Q: What does HSE06 give for a palladium-on-magnesium substitution (Pd_Mg) in layered hexagonal MgMoN2 (1 in 8)?
A: The calculated widest band gap in the vicinity of the Fermi level is 0.786 eV.

Q: What does DD-RSH-CAM give for BaH2At [Cm, #8]?
A: The calculated widest band gap in the vicinity of the Fermi level is 4.840 eV and the calculated energy separation between the highest filled and lowest empty states is 4.840 eV.

Q: What does HSE06 give for Cd substituting for In in InAl5PAs5 [P3m1] (1 in 4)?
A: The calculated widest band gap in the vicinity of the Fermi level is 1.419 eV and the calculated energy separation between the highest filled and lowest empty states is 0.000 eV.

Q: What does HSE06 give for a neutral S vacancy (site 1 of 2) in RaHfS3 [Pm] (30-atom cell)?
A: The calculated widest band gap in the vicinity of the Fermi level is 1.595 eV and the calculated energy separation between the highest filled and lowest empty states is 0.000 eV.

Task: estimate the r2SCAN+rVV10 result for Al3N2P [Cm, #8].
Answer: calculated widest band gap in the vicinity of the Fermi level 0.544 eV and calculated energy separation between the highest filled and lowest empty states 0.544 eV

Q: What does HISS give for CuC2N3 [Cmcm, #63]?
A: The calculated widest band gap in the vicinity of the Fermi level is 4.397 eV and the calculated energy separation between the highest filled and lowest empty states is 4.397 eV.

Q: What does evGW0@r2SCAN give for barite (BaSO4)?
A: The calculated widest band gap in the vicinity of the Fermi level is 9.261 eV and the calculated energy separation between the highest filled and lowest empty states is 9.261 eV.

Task: estimate the HSE06@PBE result for M'-type YTaO4.
Answer: calculated widest band gap in the vicinity of the Fermi level 5.961 eV and calculated energy separation between the highest filled and lowest empty states 5.961 eV
Experiment gives it an optical gap of 5.1 eV (at an unstated temperature, from absorption and luminescence, on a powder).

Q: What does HSE06 give for calcium cobalt oxide (Ca5CoO6) [C2/m, #12]?
A: The calculated widest band gap in the vicinity of the Fermi level is 4.249 eV, the calculated energy separation between the highest filled and lowest empty states is 4.249 eV and the largest atomic spin magnetic moment is 2.737 μB.

Task: estimate the HSE06 result for Cd2Hg2STe3 [Cm, #8].
Answer: calculated widest band gap in the vicinity of the Fermi level 0.391 eV and calculated energy separation between the highest filled and lowest empty states 0.391 eV

Task: estimate the HSE06+SOC result for a neutral F interstitial in MgScAlO4 [Imma] (28-atom cell).
Answer: calculated widest band gap in the vicinity of the Fermi level 3.338 eV, calculated energy separation between the highest filled and lowest empty states 3.338 eV, total magnetic moment per cell 1 μB, largest atomic spin magnetic moment 0.459 μB and largest single-atom μ_orb (magnitude) 0.001 μB

Task: estimate the r²SCAN result for a neutral native rubidium interstitial (Rb_i) in rubidium phosphide (Rb2P3) [Fmmm, #69] (30-atom cell).
Answer: calculated widest band gap in the vicinity of the Fermi level 0.844 eV and calculated energy separation between the highest filled and lowest empty states 0.000 eV

Task: estimate the HSE12s result for an antimony-on-sulfur substitution (Sb_S) (next to 2 Te and 1 Zr) in a sheet of ZrTeS4 (1 in 48) (remark: doubtful: the cells may differ in a second way, such as a distortion that only some of them made, so their differences needn't come from the stated change).
Answer: calculated widest band gap in the vicinity of the Fermi level 1.235 eV and calculated energy separation between the highest filled and lowest empty states 0.548 eV

Q: What does DD-RSH-CAM give for K3TaSe2Po2 [Fmm2, #42]?
A: The calculated widest band gap in the vicinity of the Fermi level is 2.567 eV and the calculated energy separation between the highest filled and lowest empty states is 2.567 eV.

Task: estimate the HSE06 result for a tantalum-on-lead substitution (Ta_Pb) in magnesium lead manganese oxide (Mg2PbMnO6) [R3, #146] (1 in 4).
Answer: calculated widest band gap in the vicinity of the Fermi level 2.078 eV, calculated energy separation between the highest filled and lowest empty states 0.000 eV, total magnetic moment per cell 13 μB and largest atomic spin magnetic moment 3.082 μB

Q: What does LC-ωPBE give for substitutional magnesium (Mg_Se) in t-Se (5.56% Mg)?
A: The calculated widest band gap in the vicinity of the Fermi level is 5.448 eV and the calculated energy separation between the highest filled and lowest empty states is 5.448 eV.
In the lab, undoped Se (P3121) shows a band gap of 1.8 eV (298 K).

Q: What does HSE06 give for a bismuth-on-tellurium substitution (Bi_Te) in Ga2Se2Te [I41md, #109] (1 in 6)?
A: The calculated widest band gap in the vicinity of the Fermi level is 1.308 eV, the calculated energy separation between the highest filled and lowest empty states is 1.308 eV, the total magnetic moment per cell is 1 μB and the largest atomic spin magnetic moment is 0.364 μB.

Q: What does HISS give for a neutral arsenic vacancy (V_As) (site 5 of 7) in In4Al4PAs7 [R3m, #160] (48-atom cell)?
A: The calculated widest band gap in the vicinity of the Fermi level is 0.515 eV and the calculated energy separation between the highest filled and lowest empty states is 0.000 eV.

Q: What does HSE06 give for a neutral oxygen vacancy (V_O) (site 2 of 3) in barium lanthanum ruthenium oxide (Ba2LaRuO6) [P-1, #2] (30-atom cell) (remark: not the ground state; doubtful)?
A: The calculated widest band gap in the vicinity of the Fermi level is 0.760 eV.

Task: estimate the PBE0-1/3 result for orthorhombic LaTaO4.
Answer: calculated widest band gap in the vicinity of the Fermi level 6.610 eV and calculated energy separation between the highest filled and lowest empty states 6.610 eV

Q: What does HSE06 give for a neutral tellurium vacancy (V_Te) (3-fold site) in Ba2NiTe4O10Cl2 [P-1, #2] (38-atom cell)?
A: The calculated widest band gap in the vicinity of the Fermi level is 1.569 eV, the calculated energy separation between the highest filled and lowest empty states is 1.569 eV, the total magnetic moment per cell is 2 μB and the largest atomic spin magnetic moment is 0.960 μB.

Task: estimate the HSE06 result for AgP3O8 [C2/m].
Answer: calculated widest band gap in the vicinity of the Fermi level 5.074 eV and calculated energy separation between the highest filled and lowest empty states 5.074 eV

Task: estimate the HSE06 result for Zn2MnPN4 [Fmm2, #42].
Answer: calculated widest band gap in the vicinity of the Fermi level 1.298 eV, calculated energy separation between the highest filled and lowest empty states 1.131 eV and largest atomic spin magnetic moment 3.561 μB

Q: What does SCAN+rVV10 give for orthorhombic V2O5 [Pmmn, #59]?
A: The calculated widest band gap in the vicinity of the Fermi level is 2.011 eV and the calculated energy separation between the highest filled and lowest empty states is 2.011 eV.
Experimentally, V2O5 (Pmmn) has an optical gap of 2.3 eV (orthorhombic layered (Pmmn), single crystal, 300 K, transmission EELS).

Q: What does HSE06 give for neutral hydrogen in an interstitial position (H_i) in In2Ga5As6Sb [Cm, #8] (42-atom cell)?
A: The calculated widest band gap in the vicinity of the Fermi level is 0.456 eV and the calculated energy separation between the highest filled and lowest empty states is 0.000 eV.

Q: What does HSE06 give for zirconium tungsten nitride (Zr3WN6) [Cmc21, #36]?
A: The calculated widest band gap in the vicinity of the Fermi level is 2.501 eV and the calculated energy separation between the highest filled and lowest empty states is 2.501 eV.

Q: What does r2SCAN+D3(BJ)-ATM give for a rubidium-on-strontium substitution (Rb_Sr) in double perovskite Sr2AlTaO6 (1 in 8)?
A: The calculated widest band gap in the vicinity of the Fermi level is 4.236 eV and the calculated energy separation between the highest filled and lowest empty states is 0.000 eV.

Q: What does DD-PBE0 give for Cu2HgSiS4 [Pmn21, #31]?
A: The calculated widest band gap in the vicinity of the Fermi level is 1.369 eV and the calculated energy separation between the highest filled and lowest empty states is 1.369 eV.

Q: What does HSE06 give for scandium palladium silver oxide (Sc3PdAg3O8) [C2/m, #12]?
A: The calculated widest band gap in the vicinity of the Fermi level is 2.403 eV and the calculated energy separation between the highest filled and lowest empty states is 2.403 eV.

Task: estimate the r²SCAN result for a neutral Al interstitial in InAl3N4 [Amm2] (32-atom cell).
Answer: calculated widest band gap in the vicinity of the Fermi level 1.643 eV and calculated energy separation between the highest filled and lowest empty states 0.000 eV

Task: estimate the HSE06+D3(BJ) result for P [Amm2, #38].
Answer: calculated widest band gap in the vicinity of the Fermi level 0.955 eV and calculated energy separation between the highest filled and lowest empty states 0.955 eV
Measurements on P (orthorhombic black phosphorus (A17), Cmce) find a band gap of 0.35 eV.

Task: estimate the HSE06 result for neutral arsenic on the phosphorus site (As_P) (site 1 of 2) in In4Ga3P2As5 [R3m, #160] (42-atom cell).
Answer: calculated widest band gap in the vicinity of the Fermi level 0.504 eV and calculated energy separation between the highest filled and lowest empty states 0.504 eV